Calculated properties

PET-MAD-S 1.6 (machine-learned potential) run on Na6CSe (No. 187) finished: elastic constant C11 = 10.24 GPa, elastic constant C12 = 49.30 GPa, elastic constant C13 = 8.50 GPa, elastic constant C33 = 41.08 GPa, elastic constant C44 = 1.77 GPa
PET-MAD-S 1.6 (machine-learned potential) run on In2Al5BN8 (No. 156) finished: elastic constant C11 = 159.5 GPa, elastic constant C12 = 258.7 GPa, elastic constant C13 = 113.0 GPa, elastic constant C33 = 388.3 GPa, elastic constant C44 = 71.27 GPa
SevenNet-l3i5 (machine-learned potential) run on Ba2CuS3 (P-6) finished: elastic constant C11 = 33.37 GPa, elastic constant C12 = 33.35 GPa, elastic constant C13 = 14.03 GPa, elastic constant C33 = 37.53 GPa, elastic constant C44 = 2.51 GPa
PET-OMat-S (machine-learned potential) run on Bi2SbCl (R-3m) finished: elastic constant C11 = 86.81 GPa, elastic constant C12 = 60.53 GPa, elastic constant C13 = 27.97 GPa, elastic constant C33 = 52.93 GPa, elastic constant C44 = 12.13 GPa
MACE-MPA-0 (machine-learned potential) run on bismuth scandium oxide (No. 156) (remark: doubtful: the cell is unstable against strain in DFT) finished: elastic constant C11 = 178.9 GPa, elastic constant C12 = 155.9 GPa, elastic constant C13 = 81.30 GPa, elastic constant C33 = 105.2 GPa, elastic constant C44 = 59.50 GPa
PET-OMAD-S (machine-learned potential) run on NbAlN (P4/nmm) finished: elastic constant C11 = 366.4 GPa, elastic constant C12 = 131.8 GPa, elastic constant C13 = 78.17 GPa, elastic constant C33 = 178.0 GPa, elastic constant C44 = -15.95 GPa
DFT (PBEsol) run on LuYO3 (No. 156), on the lattice of LaYO3 finished: elastic constant C11 = 154.1 GPa, elastic constant C12 = 64.72 GPa, elastic constant C13 = 39.52 GPa, elastic constant C33 = 113.8 GPa, elastic constant C44 = 37.03 GPa
MACE-MPA-0 (machine-learned potential) run on HfNbO4 (No. 115) finished: elastic constant C11 = 354.8 GPa, elastic constant C12 = 249.4 GPa, elastic constant C13 = 90.18 GPa, elastic constant C33 = 287.3 GPa, elastic constant C44 = -53.11 GPa
DFT-LDA run on L10 NiFe (P4/mmm) finished: elastic constant C11 = 436.7 GPa, elastic constant C12 = 77.91 GPa, elastic constant C13 = 203.4 GPa, elastic constant C33 = 385.9 GPa, elastic constant C44 = 171.8 GPa, Poisson's ratio (Hill average) = 0.294
SevenNet-0 (machine-learned potential) run on PdPtS2 (No. 164) (remark: doubtful: the cell is unstable against strain in DFT) finished: elastic constant C11 = 111.9 GPa, elastic constant C12 = 145.0 GPa, elastic constant C13 = 119.6 GPa, elastic constant C33 = 247.2 GPa, elastic constant C44 = -36.47 GPa
PET-MAD-S 1.6+D3(BJ) (machine-learned potential) run on PbZnSiSe4 (No. 82) finished: elastic constant C11 = 49.60 GPa, elastic constant C12 = 43.57 GPa, elastic constant C13 = 21.70 GPa, elastic constant C33 = 40.51 GPa, elastic constant C44 = -31.10 GPa
PET-OMat-S (machine-learned potential) run on HfRuTi2O8 (No. 89) finished: elastic constant C11 = 360.3 GPa, elastic constant C12 = 167.6 GPa, elastic constant C13 = 136.3 GPa, elastic constant C33 = 476.4 GPa, elastic constant C44 = -42.09 GPa
SevenNet-l3i5+D3(BJ) (machine-learned potential) run on lanthanum aluminium oxide (No. 156) (remark: doubtful: the cell is unstable against strain in DFT) finished: elastic constant C11 = 150.6 GPa, elastic constant C12 = 134.6 GPa, elastic constant C13 = 57.17 GPa, elastic constant C33 = 87.23 GPa, elastic constant C44 = 40.64 GPa
AM05 run on ordered Sn0.5Si0.5O2 (No. 216) finished: elastic constant C11 = 113.5 GPa, elastic constant C12 = 97.64 GPa
PET-MAD-S 1.6 (machine-learned potential) run on Al3NAsSb (No. 156) finished: elastic constant C11 = 26.47 GPa, elastic constant C12 = 130.6 GPa, elastic constant C13 = 51.80 GPa, elastic constant C33 = 183.1 GPa, elastic constant C44 = 27.32 GPa
MACE-MPA-0 (machine-learned potential) run on Mo2PtCo (No. 156) finished: elastic constant C11 = 235.0 GPa, elastic constant C12 = 238.6 GPa, elastic constant C13 = 150.2 GPa, elastic constant C33 = 350.9 GPa, elastic constant C44 = -30.17 GPa
SevenNet-0 (machine-learned potential) run on Ni4MnGe3 (No. 139) finished: elastic constant C11 = 120.7 GPa, elastic constant C12 = 166.7 GPa, elastic constant C13 = 142.3 GPa, elastic constant C33 = 210.5 GPa, elastic constant C44 = 41.18 GPa
PET-MAD-S 1.6 (machine-learned potential) run on SnTi4C3Ge2 (No. 156) finished: elastic constant C11 = 129.3 GPa, elastic constant C12 = 88.87 GPa, elastic constant C13 = 93.64 GPa, elastic constant C33 = 210.2 GPa, elastic constant C44 = -140.3 GPa
DFT (PBE) run on NaInO (No. 216) finished: elastic constant C11 = 90.88 GPa, elastic constant C12 = 16.42 GPa, elastic constant C44 = -19.89 GPa
GFN1-xTB (tight binding) run on ordered Bi2Se0.75S0.25 (No. 156) (remark: doubtful: it relaxed to a cell whose proportions differ from the given one's by over 8%) finished: elastic constant C11 = 99.74 GPa, elastic constant C12 = 89.25 GPa, elastic constant C13 = 81.41 GPa, elastic constant C33 = 97.55 GPa, elastic constant C44 = -50.26 GPa
GFN1-xTB (tight binding) run on hexagonal close-packed palladium finished: elastic constant C11 = 160.6 GPa, elastic constant C12 = 163.4 GPa, elastic constant C13 = 125.9 GPa, elastic constant C33 = 195.7 GPa, elastic constant C44 = 20.09 GPa
MACE-MPA-0 (machine-learned potential) run on Cu2GeSiO6 (R3) finished: elastic constant C11 = 312.0 GPa, elastic constant C12 = 172.1 GPa, elastic constant C13 = 109.1 GPa, elastic constant C33 = 254.7 GPa, elastic constant C44 = -18.23 GPa
SevenNet-l3i5 (machine-learned potential) run on PrFe2GaPb (I4mm) (remark: not the ground state) finished: elastic constant C11 = 82.17 GPa, elastic constant C12 = 54.55 GPa, elastic constant C13 = 60.48 GPa, elastic constant C33 = 87.49 GPa, elastic constant C44 = -190.1 GPa
MACE-MPA-0 (machine-learned potential) run on AuCrSe2 (No. 164) finished: elastic constant C11 = 103.4 GPa, elastic constant C12 = 84.78 GPa, elastic constant C13 = 80.15 GPa, elastic constant C33 = 110.0 GPa, elastic constant C44 = -23.80 GPa
DFT (PBE) run on TiO2 (P42/nmc) (remark: doubtful: the cell is unstable against strain in DFT) finished: elastic constant C11 = 204.2 GPa, elastic constant C12 = 356.0 GPa, elastic constant C13 = 55.38 GPa, elastic constant C33 = 117.1 GPa, elastic constant C44 = -136.1 GPa
rev-vdW-DF2 run on LiPt2Ge (No. 225) (remark: doubtful: the cell is unstable against strain in DFT) finished: elastic constant C11 = 79.66 GPa, elastic constant C12 = 187.4 GPa, elastic constant C44 = 70.91 GPa
MACE-MPA-0 (machine-learned potential) run on InMo (No. 221) finished: elastic constant C11 = 161.4 GPa, elastic constant C12 = 182.8 GPa, elastic constant C44 = 73.41 GPa
PET-OMat-S (machine-learned potential) run on ScTaP2Cl2 (R-3m) finished: elastic constant C11 = 67.29 GPa, elastic constant C12 = 150.7 GPa, elastic constant C13 = 39.05 GPa, elastic constant C33 = 61.92 GPa, elastic constant C44 = 22.12 GPa
DFT-LDA run on Cu2O (Pn-3m) (remark: doubtful) finished: elastic constant C11 = 156.4 GPa, elastic constant C12 = 141.6 GPa, Poisson's ratio (Hill average) = 0.484, longitudinal speed of sound in a polycrystal = 4.846 km/s, transverse speed of sound in a polycrystal = 0.840 km/s, elastic Debye temperature = 124.2 K; vs experiment: C11 121 GPa (cuprite, simple cubic, quoted earlier experiment), C12 108.6 GPa (cuprite, 293 K), Poisson's ratio 0.454 (single crystal, ultrasonic), longitudinal speed of sound 4.5 km/s (single crystal), Debye temperature 182 K (298 K, from Debye-Waller factor, using heavy-atom mass only, X-ray diffraction)
SevenNet-l3i5 (machine-learned potential) run on Pb2HfTiO6 (No. 160) finished: elastic constant C11 = 207.9 GPa, elastic constant C12 = 105.7 GPa, elastic constant C13 = 66.47 GPa, elastic constant C33 = 183.8 GPa, elastic constant C44 = -36.26 GPa
DFT (PBEsol) run on Ni2InGe (Fm-3m) (remark: doubtful: the cell is unstable against strain in DFT) finished: elastic constant C11 = 170.4 GPa, elastic constant C12 = 127.6 GPa, elastic constant C44 = -27.69 GPa
PET-OMat-S+D3(BJ) (machine-learned potential) run on B2NP (No. 187) finished: elastic constant C11 = 425.0 GPa, elastic constant C12 = 244.7 GPa, elastic constant C13 = -7.79 GPa, elastic constant C33 = 31.13 GPa, elastic constant C44 = -0.38 GPa